Calculated properties

1. CuTaN2 [Pna21], (210) surface: DFT-r2SCAN surface energy γ 1.27 J/m²
2. rhombohedral Ba3 Nb2 O12 Sr1 Zr2 [R-3], neutral Zr vacancy defect: DFT-r2SCAN total magnetic moment change ΔM upon vacancy formation 0.00 μB
3. orthorhombic Au1 Gd1 O3 [Pbcm]: DFT-r2SCAN B0 126 GPa
4. LiZr12C6N3Cl6 [P-31m]: a learned potential, on a structure that the potential relaxed and DFT didn't mean atomic volume of the structure optimised with a machine-learned potential and not with DFT 14.99 Å³ per atom, MLIP formation energy (MLIP-relaxed structure, no DFT relaxation) -1.577 eV/atom, ΔE_MLIP vs. competing phases (MLIP-relaxed, not DFT-relaxed) 55 meV per atom
5. monoclinic Cr1 Na1 O4 Ti1 [P21/m], (001) facet: DFT-r2SCAN ionisation energy 2.29 eV
6. monoclinic Co1 Ni9 [P21], (001) facet: DFT-r2SCAN (remark: on the CoNi3 side of (001), O next to Co and Ni, H to Ni) r2SCAN E_act for surface dissociation of H2O (gas-phase initial state) 0.15 eV, activation barrier Ea for H2O(ads) dissociation calculated with the r2SCAN functional 0.68 eV, r2SCAN saddle-point energy for H2O dissociation 0.15 eV
7. hexagonal B1 Si3 Ta3 V2 [P63/mcm]: DFT (LDA) E_form -0.75 eV/atom
8. monoclinic Al1 In1 Mg1 P2 Se1 [Pc]: derived from a search for surface states (r²SCAN+rVV10) semi-local surface gap normalised to the bulk value, Eg,surf/Eg,bulk 99 %
9. monoclinic La2 Na1 O6 Sb1 [P21/c]: r²SCAN+U magnetic moment per atom 0.00 μB per atom
10. Li2MgHfZrN4 [R3m], neutral N vacancy: DFT-r2SCAN total magnetic moment change ΔM upon vacancy formation 0.00 μB
11. monoclinic O12 Ru2 Y5 [C2/m]: DFT-r2SCAN modulus of rigidity (G) 74 GPa, E 195 GPa
12. trigonal Cu1 Pd1 Sb2 [P-3m1], (10-10) facet: DFT-r2SCAN work function Φ 4.66 eV
13. trigonal Ge2 Hf11 N10 [P-3m1]: DFT-r2SCAN average volume per atom 12.8 Å³ per atom
14. cubic GaN (gallium nitride) [Pm-3n]: DFT-HSE06 average volume per atom 13.9 Å³ per atom [expt.: GaN (P63mc): volume = 11.52 Å³/atom (diffraction)]
15. CoNiAl2 [Fm-3m]: DFT-r2SCAN E_form -0.61 eV/atom
16. triclinic O20 Sb1 Ti6 Zr3 [P1]: DD-r²SCANH with spin-orbit coupling minimum direct energy gap less the fundamental gap with the dielectric-dependent hybrid DD-r²SCANH 0.30 eV